First-principles data

When Co3Pd (Imm2, No. 44) (AFM, alternating (100) planes) is calculated with LDA (VWN), the DOS near EF (about ±0.4 eV) is 2.079 states/eV per atom and the largest on-site spin moment is 1.524 μB.
We ran PBE on Ge3Si5C5Sn3 (R3m, No. 160) (+4.5% equibiaxial strain in (0001)) and found that its DOS near EF (about ±0.4 eV) is 0.092 states/eV per atom, its energy relative to the unstrained structure is 41.70 meV/atom and its mean in-plane stress (negative in compression) is 8.508 GPa.
We ran SCAN on TiTaNbN3 (C2/m, No. 12) and found that its DOS near EF (about ±0.4 eV) is 0.421 states/eV per atom.
We ran PBE on Ti4Co7Ge6 (Im-3m, No. 229) (under 3 GPa pressure) and found that its DOS near EF (about ±0.4 eV) is 0.650 states/eV per atom.
When NbSiO4 (P2, No. 3) is calculated with vdW-DF-cx, the DOS near EF (about ±0.4 eV) is 0.326 states/eV per atom.
We ran PBE on CsSb2Se6 (Fd-3m) (at 1.5 GPa) and found that its DOS near EF (about ±0.4 eV) is 0.508 states/eV per atom.
When TiV2NbO8 (Cmmm, No. 65) (ε_[100] = -0.5%, uniaxial) is calculated with PBE, the DOS near EF (about ±0.4 eV) is 0.449 states/eV per atom, the spin polarisation in the vicinity of the Fermi level is 91.79 %, the largest on-site spin moment is 1.353 μB, the energy relative to the unstrained structure is 0.401 meV/atom and the uniaxial tensile stress (negative in compression) is -2.139 GPa.
We ran r2SCAN on Mn4GeS8 (F-43m, No. 216) and found that its DOS near EF (about ±0.4 eV) is 0.523 states/eV per atom, its spin polarisation in the vicinity of the Fermi level is -4.12 % and its largest on-site spin moment is 3.108 μB.
We ran LDA on TiVO4 (P2_1/c, No. 14) (-0.5% equibiaxial strain in (001)) and found that its DOS near EF (about ±0.4 eV) is 0.435 states/eV per atom, its spin polarisation in the vicinity of the Fermi level is 86.65 % and its largest on-site spin moment is 1.035 μB.
When Ta9Co2S6 (P-62m, No. 189) is calculated with WC, the DOS near EF (about ±0.4 eV) is 0.513 states/eV per atom.
When Co3IrSi8 (C2/m, No. 12) is calculated with r2SCAN, the DOS near EF (about ±0.4 eV) is 0.319 states/eV per atom.
When CuCrTiS4 (Imma, No. 74) ((100) plane strained biaxially by +1%, remaining dimensions unchanged) is calculated with LDA, the DOS near EF (about ±0.4 eV) is 0.328 states/eV per atom, the spin polarisation in the vicinity of the Fermi level is 37.71 % and the largest on-site spin moment is 3.099 μB.
When HfTi2VO8 (Pmmm) (-2% uniaxial strain along [001]) is calculated with PBEsol, the DOS near EF (about ±0.4 eV) is 0.230 states/eV per atom, the spin polarisation in the vicinity of the Fermi level is 92.50 %, the largest on-site spin moment is 0.994 μB, the energy relative to the unstrained structure is 5.865 meV/atom and the uniaxial tensile stress (negative in compression) is -8.622 GPa.
When Au10SnBi (C2, No. 5) (ε_[100] = -1.6%, uniaxial) is calculated with PBE, the DOS near EF (about ±0.4 eV) is 0.314 states/eV per atom, the energy relative to the unstrained structure is 0.890 meV/atom and the uniaxial tensile stress (negative in compression) is -0.666 GPa.
We ran PBEsol on WSbO4 (I4_1/a, No. 88) and found that its DOS near EF (about ±0.4 eV) is 0.443 states/eV per atom.
When MnFe2Ni3 (C2/m, No. 12) ((100) plane strained biaxially by -1.5%, remaining dimensions unchanged) is calculated with PBEsol, the DOS near EF (about ±0.4 eV) is 1.099 states/eV per atom, the spin polarisation in the vicinity of the Fermi level is 14.58 %, the largest on-site spin moment is 2.278 μB, the energy relative to the unstrained structure is 6.746 meV/atom and the mean in-plane stress (negative in compression) is -6.843 GPa.
We ran r2SCAN+rVV10 on FeMo2 (P-3m1) (P-3m1 order with 50% unlike pairs) and found that its DOS near EF (about ±0.4 eV) is 0.620 states/eV per atom, its spin polarisation in the vicinity of the Fermi level is 12.70 % and its largest on-site spin moment is 2.743 μB.
When AuAg8In2Sb (Amm2, No. 38) (-1.6% equibiaxial strain in (001)) is calculated with PBEsol, the DOS near EF (about ±0.4 eV) is 0.291 states/eV per atom, the energy relative to the unstrained structure is 3.881 meV/atom and the mean in-plane stress (negative in compression) is -2.170 GPa.
When ordered Ba0.5Sr0.5Sn0.75Si1.25 (Cm, No. 8) (-2% equibiaxial strain in (001)) is calculated with PBE, the DOS near EF (about ±0.4 eV) is 0.224 states/eV per atom, the energy relative to the unstrained structure is 6.229 meV/atom and the mean in-plane stress (negative in compression) is -1.607 GPa.
When Ti6CN5 (P2/m, No. 10) (ε_[010] = -1.5%, uniaxial) is calculated with LAK, the DOS near EF (about ±0.4 eV) is 0.373 states/eV per atom.
When HfTaC2 (P2/m, No. 10) (ε_[100] = +2.4%, uniaxial) is calculated with PBE, the DOS near EF (about ±0.4 eV) is 0.263 states/eV per atom, the energy relative to the unstrained structure is 9.462 meV/atom and the uniaxial tensile stress (negative in compression) is 10.83 GPa.
We ran PBE+D3(BJ) on Mo3ReS8 (Imm2, No. 44) (+3.6% shear deformation between [001] and [010]) and found that its DOS near EF (about ±0.4 eV) is 0.241 states/eV per atom, its energy relative to the unstrained structure is 1.469 meV/atom and its τ is 0.730 GPa.
When FeZnTe2 (P-4m2) (+1.2% biaxial strain in the (001) plane) is calculated with rev-vdW-DF2 (remark: doubtful), the DOS near EF (about ±0.4 eV) is 0.805 states/eV per atom.
We ran optB88-vdW on Re4S5Se3 (Pm) and found that its DOS near EF (about ±0.4 eV) is 0.300 states/eV per atom.
When MgAl2 (Cmcm) is calculated with PBE+D3(BJ), the DOS near EF (about ±0.4 eV) is 0.393 states/eV per atom and the ΔE relative to the I4/mmm configuration is 16.06 meV/atom.
We ran LDA on Sn2Si4C5Ge (Pm, No. 6) (ε_[100] = -2.4%, uniaxial) and found that its DOS near EF (about ±0.4 eV) is 0.097 states/eV per atom.
When Ni5AgIn6 (Pmmm, No. 47) (+3% shear deformation between [100] and [010]) is calculated with PBE, the DOS near EF (about ±0.4 eV) is 0.529 states/eV per atom, the energy relative to the unstrained structure is 1.688 meV/atom and the τ is 1.051 GPa.
When ordered Ga0.5Al0.5BN2 (P3m1, No. 156) is calculated with PBE+D3(BJ), the DOS near EF (about ±0.4 eV) is 0.271 states/eV per atom.
We ran rVV10 on Cu2NiSe3 (P-6m2) and found that its DOS near EF (about ±0.4 eV) is 0.667 states/eV per atom, its spin polarisation in the vicinity of the Fermi level is -13.92 % and its largest on-site spin moment is 0.384 μB.
When TiHf2VO8 (Pmmm) is calculated with PBE, the DOS near EF (about ±0.4 eV) is 0.191 states/eV per atom, the spin polarisation in the vicinity of the Fermi level is 98.49 % and the largest on-site spin moment is 1.149 μB.
When YFe3 (R-3m) (+1% biaxial strain in the (0001) plane) is calculated with PBEsol, the DOS near EF (about ±0.4 eV) is 1.039 states/eV per atom, the spin polarisation in the vicinity of the Fermi level is -11.07 %, the largest on-site spin moment is 1.977 μB, the energy relative to the unstrained structure is 1.995 meV/atom and the mean in-plane stress (negative in compression) is 2.186 GPa. Measurements on unstrained YFe3 (R-3m) find an ordered moment of 1.77 μB (polycrystal, for Fe, 2 K, mean over Fe sites).
We ran AM05 on PdTe (P4_2/m, No. 84) and found that its DOS near EF (about ±0.4 eV) is 0.304 states/eV per atom.